[AM05] Cd5Se2Te4Zn (P3m1) (remark: doubtful: the gap is so narrow that the bands may be inverted): electron band mass = 0.05 m_0
[SevenNet-l3i5 (machine-learned potential)] intermetallic In2Mg (I4/mcm): Hill shear modulus = 7.20 GPa, VRH-averaged elastic modulus E = 20.10 GPa, elastic tensor component C11 = 39.98 GPa, elastic tensor component C12 = 33.78 GPa, elastic tensor component C13 = 24.84 GPa, elastic tensor component C33 = 43.78 GPa
[HSE06+D3(BJ)] GaI4In3Se4 (P1): electron band mass = 0.21 m_0
[PET-OMAD-S (machine-learned potential)] Ca3InO (Pm-3m): polycrystalline P-wave velocity = 5.115 km s⁻¹, shear sound speed (polycrystalline) = 3.019 km s⁻¹, ΘD (elastic) = 353.6 K
[PET-MAD-S 1.6 (machine-learned potential)] Ta2Ge (I4/mmm), on the lattice of Ta2Sn: frequency of the lowest Γ-point optical mode (negative values denote imaginary frequencies) = 101.2 cm-1
[r²SCAN] AsIn4PSb2 (Pmm2), biaxially strained by +1% in the (001) plane: V/N = 31.2 Å3/atom
[HISS] HfTiSi (hafnium titanium silicide) (P4/nmm), uniaxial strain ε = +2.4% along [110]: computed band gap Eg = 0.00 eV
[HSE] intermetallic IrAgCu3 (Cm), biaxially strained by +2.4% in the (001) plane: V/N = 14.0 Å3/atom
[r2SCAN0+SOC] Ba2ZrTiO6 (barium zirconium titanium oxide) (Fm-3m): computed band gap Eg = 4.93 eV [measured: Ba2ZrTiO6 (alloy, Pm-3m): band gap 3.3 eV (diffuse reflectance)]
[r²SCAN] rock-salt ScSe, biaxially strained by -2% in the (001) plane: mean density of states in a window of roughly ±0.2 eV centred on EF = 0.572 states/eV per atom, average vF = 6.837 10⁵ m/s, E_strained − E_unstrained = 12.85 meV atom⁻¹, average of the two in-plane principal stresses (tension taken as positive) = -5.339 GPa
[MACE-MPA-0 (machine-learned potential)] RuNi3Al4 (P4/mmm) (remark: without LO-TO splitting): highest phonon wavenumber at q = 0 (without LO–TO splitting) = 363 cm-1
[GGA-PBEsol] WFe2Ni (P4/mmm), at 7.5 GPa (remark: without LO-TO splitting): highest phonon wavenumber at q = 0 (without LO–TO splitting) = 302 cm-1
[GW (G₀W₀@r2SCAN)] NaAg2GaCl6 (sodium silver gallium chloride) (R3): computed min. direct gap = 4.386 eV
[HISS+SOC] Cs4SeTe (P4/mmm) (remark: doubtful): hole effective mass (harmonic mean over directions) = 2.179 m_0
[GGA-PBEsol] F4H2KRb (I422), P = 8 GPa: V/N = 12.0 Å3/atom
[PBEsol+D3(BJ)] Rb5HBr3F (Cm): V/N = 31.4 Å3/atom